DFT results

According to DFT (PBEsol), HfScN2 in P4/mmm (1 + 1 superlattice) (remark: doubtful) has an intrinsic resistivity at 300 K of 9.3 μΩ-cm.
According to DFT (PBEsol), Ag3Ga in P-3m1 has an intrinsic resistivity at 300 K of 5.8 μΩ-cm.
According to r2SCAN meta-GGA, NaCl-type HfC ((001) plane strained biaxially by -1%) has an intrinsic resistivity at 300 K of 12.5 μΩ-cm. Experiment gives unstrained HfC (cubic (A1), Fm-3m) a resistivity of 37 μΩ cm.
According to DFT (PBEsol), TaW in P4/mmm (3/3 superlattice) has an intrinsic resistivity at 300 K of 9.2 μΩ-cm.
At the r2SCAN meta-GGA level, TiMoGe2 in P4mm shows an intrinsic resistivity at 300 K of 17.7 μΩ-cm.
According to DFT (PBEsol), TiH2 in I4/mmm (cell parameters taken from ZrH2) has an intrinsic resistivity at 300 K of 31.6 μΩ-cm. Experimentally, unstrained TiH2 (Fm-3m) has a resistivity of 71 μΩ cm (polycrystal, 298 K, AC impedance at 10 Hz).
At the DFT (PBEsol) level, δ′-NbN in P63/mmc (ε_biax = +2.4% in the (0001) plane, all other strains zero) shows an intrinsic resistivity at 300 K of 17.3 μΩ-cm. In the lab, unstrained NbN (phase not stated) shows a resistivity of 58 μΩ cm.
At the DFT (PBEsol) level, TaNbN in P4/nmm shows an intrinsic resistivity at 300 K of 25.7 μΩ-cm.
At the DFT (PBEsol) level, ZrWTi2Ge4 in I-4m2 (remark: doubtful) shows an intrinsic resistivity at 300 K of 164.7 μΩ-cm.
At the r2SCAN meta-GGA level, hexagonal close-packed Re (pressurized to 7.5 GPa) shows an intrinsic resistivity at 300 K of 13.3 μΩ-cm. As measured, Re (P63/mmc) at ambient pressure has a resistivity of 19.3 μΩ cm (293 K, handbook value).
At the r2SCAN meta-GGA level, hexagonal TiB2 shows an intrinsic resistivity at 300 K of 6.9 μΩ-cm. In the lab, TiB2 (P6/mmm) shows a resistivity of 7 μΩ cm.
At the DFT (PBEsol) level, In in I4/mmm (under +1.5% shear between [001] and [100]) shows an intrinsic resistivity at 300 K of 7.6 μΩ-cm. Experimentally, unstrained In (I4/mmm) has a resistivity of 8.77 μΩ cm (295 K).